monoclinic Hf3 S1 Se3 Te2 in Cm
functional: PET-OMat-S (machine-learned potential)
remark: doubtful: it includes the strain energy of another functional's geometry
heat of formation: -1.2 eV atom⁻¹

trigonal Hf2 O9 Pb3 Sn1 in P3m1, neutral vacancy on the Hf sublattice (VHf) (site 1 of 2), 30-atom supercell
functional: HSE06
remark: doubtful: the moment doesn't fit the electron count, so bands are partly filled on this k-mesh
calculated largest E$_g$ near the Fermi energy: 1.460 eV
calculated HOMO-LUMO energy gap ΔE$_{HL}$: 0.000 eV
net spin magnetic moment per cell: 3.5 Bohr magnetons
largest single-site spin moment (m$_{max}$): 0.893 Bohr magnetons

tetragonal Mn1 Mo1 Ta2 in P4/mmm
functional: r2SCAN
volume: 15 A^3/atom

triclinic In2 P1 Sb1 in P$\bar{1}$, neutral P on the In site (PIn) (next to 1 P and 4 Sb), 36-atom supercell
functional: PBEsol
average DOS within approximately ±0.4 eV of the Fermi level: 0.319 states/eV per atom

orthorhombic Pt2 Sc1 Si1(1 1 0) slab in Cmcm, 3.4 Å thick film
functional: r2SCAN
mean nearest-neighbour distance: 2.437 Å
separation of the film's two opposite outermost atomic planes: 2.612 Å
smallest interatomic separation: 2.373 Å

NiZrGeAs in P4/nmm, Pt substituting for Ni, 1 in 8
functional: BEEF-vdW
average DOS within approximately ±0.4 eV of the Fermi level: 0.592 states/eV per atom
spin polarization P close to the Fermi level: -10.65 %
largest single-site spin moment (m$_{max}$): 0.241 Bohr magnetons

tetragonal Ge2 Ni4 Pd3 Pt1 Ti2 in I4mm
functional: r2SCAN
remark: doubtful: the average over energy may be far from the value at the Fermi level itself, and can even change the other way
average DOS within approximately ±0.4 eV of the Fermi level: 0.499 states/eV per atom

α-AgGaO$_2$, Pb on the Ga site (PbGa), substitution level 1/13
functional: HSE06
remark: doubtful: it includes the strain energy of another functional's geometry
substitution energy E$_{sub}$: 4.5 eV

MgHfCuZn in F-43m
functional: r2SCAN-L
remark: doubtful
average DOS within approximately ±0.4 eV of the Fermi level: 0.372 states/eV per atom

orthorhombic Co1 La1 O3(1 0 0) slab in Pnma, 8.0 Å thick film
functional: HSE06
net spin moment: 0.4 Bohr magnetons per atom

B8 AlAs
functional: MACE-MPA-0 (machine-learned potential)
volume: 19 A^3/atom
experiment: AlAs (F-43m): volume 22.67 Å³/atom (diffraction)

rhombohedral Cd1 O8 Sn2 Zn3 in R$\bar{3}$m, neutral Cd on the Sn site (CdSn), relative to the pure elements, supercell of 28 atoms
functional: HSE06
remark: doubtful: it includes the strain energy of another functional's geometry
defect formation energy: 4.9 eV

triclinic Cd1 Pb3 S6 Sn2 in P$\bar{1}$, neutral vacancy on the S sublattice (VS) (next to 4 Pb and 2 Sn), relative to the pure elements, supercell of 36 atoms
functional: BEEF-vdW
remark: doubtful: it includes the strain energy of another functional's geometry
defect formation energy: 1.7 eV

tetragonal Au4 In1 Sr1 Zn1 in I$\bar{4}$m2, neutral O in an interstitial position (O$_{\mathrm{i}}$), relative to the pure elements, supercell of 28 atoms
functional: HSE06
remark: doubtful: it includes the strain energy of another functional's geometry
defect formation energy: -0.6 eV

monoclinic Ge2 Mo1 Si4 Ta2(0 0 1) slab in C2, 13.2 Å thick film
functional: r2SCAN
average DOS within approximately ±0.2 eV of the Fermi level: 0.556 states/eV per atom

tetragonal C4 Mo1 Nb2 Ti1 in I$\bar{4}$m2
functional: PET-MAD-S 1.6 (machine-learned potential)
bulk modulus B: 266 GPa